First-principles data

argyrodite-type Ag7AsS6 | rVV10 | volume per atom: 21.5 Å^3/atom; vs measured: volume = 20.52 Å³/atom (diffraction)
cubic sodium chlorate | PBEsol | volume per atom: 14.2 Å^3/atom; vs measured: volume = 14.18 Å³/atom (diffraction)
vanadium (Im-3m) | LDA | longitudinal acoustic velocity (vL): 6.06 km/s | transverse sound velocity vt: 2.03 km/s | Debye temperature (ΘD): 268 K; vs measured: longitudinal speed of sound = 6 km/s (polycrystal, 293 K), transverse speed of sound = 2.69 km/s, Debye temperature = 380 K (bcc, calorimetric)
rutile-type zinc fluoride | r²SCAN0 | compression modulus: 123 GPa; vs measured: bulk modulus = 105.2 GPa (adiabatic)
Mn2Ta (P63/mmc) | B3LYP (remark: in its own antiferromagnetic order) | magnetic moment per atom: 0.00 μ_B/atom
CdBiO2Cl (P21/m) | HSEsol | lattice parameter along the a axis: 6.053 Å | cell parameter along the b axis: 4.110 Å | cell length c: 7.522 Å | ∠(a, c): 99.99 °; vs measured: a = 7.588, b = 4.14, c = 6.059 Å (293 K, powder X-ray diffraction, on the paper's own axes)
lanthanum oxysulfate (C2/c) | revPBE | volume per atom: 14.4 Å^3/atom
zinc-blende InSb (F-43m) | r²SCAN+D3 | enthalpy of formation: -0.21 eV atom⁻¹; vs measured: formation enthalpy = -31.13 kJ/mol (298 K)
lithium nickel phosphate (Pnma) | LDA (remark: the highest polar mode's) | TO(Γ) frequency: 1097 cm^-1
brucite magnesium hydroxide (P-3m1) | PBE | ε(0): 6.9; vs measured: static permittivity = 8.9 (brucite)
rock-salt NaCl (Fm-3m) | r²SCAN0 | ω_max(Γ) with LO-TO splitting: 265 cm^-1 | longitudinal optical phonon frequency at the Γ point: 265 cm^-1; vs measured: zone-centre LO phonon = 264 cm⁻¹ (rock-salt, single crystal, from assignment of second-order Raman spectra)
Sc2Cu2Sr3O5S2 (I4/mmm) | rev-vdW-DF2 | computed energy gap: 1.83 eV; vs measured: band gap = 3.1 eV
wolframite-type magnesium tungstate (P2/c) | revPBE (remark: the highest of several in any direction) | longitudinal optical phonon frequency at the Γ point: 875 cm^-1
chromium tetraphosphide (C2/c) | r²SCAN+rVV10 | spin moment per Cr atom: 1.42 Bohr magnetons
rhombohedral lanthanum aluminate (R-3c) | HSE06 | computed Eg^dir: 5.52 eV; vs measured: band gap = 5.6 eV (perovskite)
ThOS (P4/nmm) | HSE06 | enthalpy of formation: -3.24 eV atom⁻¹
MnP-type nickel monosilicide | vdW-DF2 | lattice parameter along the a axis: 5.317 Å | cell parameter along the b axis: 3.416 Å | cell length c: 5.848 Å; vs measured: a = 5.175, b = 3.332, c = 5.609 Å (diffraction, on the paper's own axes)
demicheleite-(Cl) (bismuth sulfochloride) | r²SCAN+D4 | volume per atom: 26.1 Å^3/atom; vs measured: volume = 25.33 Å³/atom (diffraction)
Li2In2GeSe6 (Cc) | PBE0 | lattice parameter along the a axis: 12.860 Å | cell parameter along the b axis: 7.554 Å | cell length c: 12.782 Å | ∠(a, c): 109.70 °; vs measured: a = 12.723, b = 7.453, c = 12.67 Å (single crystal, 296 K, single-crystal diffraction, on the paper's own axes)
3C-gallium phosphide | r²SCAN0 | elastic stiffness constant C33: 152 GPa | elastic stiffness constant C44: 77.5 GPa | elastic stiffness constant C66: 77.5 GPa; vs measured: C44 = 70.47 GPa (single crystal, 300 K)
Cd4As2Br3 (Pa-3) | B3LYP | lattice parameter along the a axis: 13.121 Å; vs measured: a = 12.625 Å (150 K, diffraction)
fluorite-type lanthanum dihydride (Fm-3m) | optB88-vdW | enthalpy of formation: -0.69 eV atom⁻¹; vs measured: formation enthalpy = -48.3 kcal/mol (298 K)
periclase (magnesium oxide) | r²SCANh | elastic stiffness constant C33: 320 GPa | elastic stiffness constant C44: 160 GPa | elastic stiffness constant C66: 160 GPa; vs measured: C44 = 156 GPa (periclase, single crystal)
olivine cadmium orthogermanate | r²SCANh | computed energy gap: 2.63 eV; vs measured: band gap = 3.15 eV (indirect)